monoclinic SnGe₂O₆ [#5], +2% (010) biaxial strain / LDA (VWN) / calculated smallest direct gap: 2.550 eV
hexagonal K₃ClBr₂ [#187] / HSE06@PBE / calculated smallest direct gap: 5.606 eV
tetragonal Pt₃FeCo₄ [#139], +3% (001) biaxial strain / GGA-PBEsol / density of states at the Fermi level: 1.138 states/eV per atom / spin polarisation near the Fermi level: -68.93 % / largest spin moment on one atom: 2.916 μB / mean in-plane stress, positive in tension: 7.668 GPa
TiSn3S7Se [P3m1], -4.5% uniaxial strain along [11-20] / rev-vdW-DF2 / energy relative to the unstrained cell: 17.75 meV/atom / uniaxial stress, positive in tension: -5.641 GPa
tetragonal SrMgO₄ [#97] / PBEsol+D3 / mean electron mass: 0.84 electron masses
orthorhombic Ti₂MoZrSi₄ [#25] / rev-vdW-DF2 / density of states within about 0.2 eV of the Fermi level: 0.590 states/eV per atom
chalcopyrite TlCuSe₂, -1.5% (110) biaxial strain / LDA / energy relative to the unstrained cell: 3.565 meV/atom / mean in-plane stress, positive in tension: -1.509 GPa
triclinic Al₉NbW₂ [#2] / MACE-MPA-0 (machine-learned potential) (remark: doubtful) / lowest optical phonon at the zone centre (negative if imaginary): 77.48 cm⁻¹
cubic potassium hexafluorosilicate, +1% (001) biaxial strain / r²SCAN / lowest optical phonon at the zone centre (negative if imaginary): 61.05 cm⁻¹ / mean electronic relative permittivity: 1.854 / long-wavelength refractive index (mean over directions): 1.362 / birefringence (extraordinary less ordinary index): -0.001 [measured: unstrained K2SiF6 (Fm-3m): refractive index = 1.339 (single crystal, at 589 nm, 298 K)]
zinc-blende aluminum antimonide, +4.5% (111) biaxial strain / MACE-MPA-0 (machine-learned potential) / volume: 31.8 Å³ per atom [measured: unstrained AlSb (F-43m): volume = 28.86 Å³/atom (diffraction)]
h-tungsten trioxide [#191] / PET-OMat-S (machine-learned potential) / shear modulus (Hill average): 110.4 GPa / Young's modulus (Hill average): 272.0 GPa / Poisson's ratio (Hill average): 0.232 / longitudinal speed of sound in a polycrystal: 7.175 km/s / transverse speed of sound in a polycrystal: 4.237 km/s / elastic Debye temperature: 558.7 K [measured: WO3 (phase not stated): Debye temperature = 380 K (1 to 55 K, calorimetric, heat capacity)]
rhombohedral MgSrS₂ [#166] / GGA-PBE / volume: 22.6 Å³ per atom
tetragonal Al₂BiLaO₆ [#121] / r²SCAN / volume: 10.8 Å³ per atom
tetragonal PdCoNi₂ [#123] / LDA / net moment: 0.80 μB per atom
monoclinic Ni₃RuSi₄ [#6] / GFN1-xTB (tight binding) / lowest optical phonon at the zone centre (negative if imaginary): 82.47 cm⁻¹
cubic AuMn [#221], with the lattice vectors of MnHg / GGA-PBE / mean distance to the nearest neighbour: 2.866 Å / mean distance from the Au site to its 8 nearest neighbours: 2.866 Å
tetragonal SnRu₂Sr₃O₉ [#123], +1% (110) biaxial strain / GGA-PBE / volume: 13.2 Å³ per atom
monoclinic AgCrO₂ (silver chromite) [#10] / rSCAN / largest spin moment on one atom: 2.788 μB
HfZrTi2S8 [Cmm2], +2% biaxial strain in the (001) plane / r²SCAN / calculated band gap: 0.49 eV
VReS4 [P-6m2], +3% biaxial strain in the (0001) plane, other dimensions held / LDA / density of states within about 0.2 eV of the Fermi level: 0.866 states/eV per atom
Ru2B3 [P63/mmc], +2% biaxial strain in the (10-10) plane, other dimensions held / PW91 / density of states within about 0.2 eV of the Fermi level: 0.233 states/eV per atom
tetragonal AlW₄N₅ [#87], P = 3 GPa / GGA-PBE (remark: doubtful) / density of states within about 0.2 eV of the Fermi level: 0.205 states/eV per atom
hexagonal V₂SrBaS₆ [#187] / GGA-PBE / lattice constant a: 6.651 Å / lattice constant c: 5.690 Å / density: 3.955 g/cm³ / mean distance to the nearest neighbour: 2.565 Å
RuCo11 [Pmm2], -1% biaxial strain in the (001) plane / GGA-PBE / calculated band gap: 0.00 eV
rhombohedral ordered CoGe₀.₂₅Si₀.₇₅ [#146], P = 4.5 GPa / GGA-PBE (remark: without LO-TO splitting) / top optical phonon: 423 cm⁻¹
ZrNb4VN6 [P3m1], at 8 GPa / GGA-PBE / density of states within about 0.4 eV of the Fermi level: 0.515 states/eV per atom
tetragonal Tl₂Ba₂CuO₆ (Tl-2201) [#139], +2.25% (100) biaxial strain / MACE-MPA-0 (machine-learned potential) / energy relative to the unstrained cell: 6.625 meV/atom / mean in-plane stress, positive in tension: 2.777 GPa
trigonal ordered In₀.₅Ga₀.₅Te [#164] / PBEsol+D3 / energy of formation: -0.28 eV per atom
trigonal GaIn₃TeSe₃ [#156], uniaxial strain ε = -2% along [0001] / PBE+D3(BJ) / volume: 29.2 Å³ per atom
orthorhombic PtCoFe₂ [#63] / PET-OMat-S (machine-learned potential) / energy of formation: -0.07 eV per atom
cubic SRO [#221] / r²SCAN / net moment: 0.41 μB per atom [measured: SrRuO3 (orthorhombic distorted perovskite (GdFeO3 type), Pnma): saturation moment per atom = 0.28 μB (high-field magnetization)]
monoclinic SnGe₂SiO₈ [#6], uniaxial strain ε = -4.5% along [010] / HSE06@PBE / calculated band gap: 3.98 eV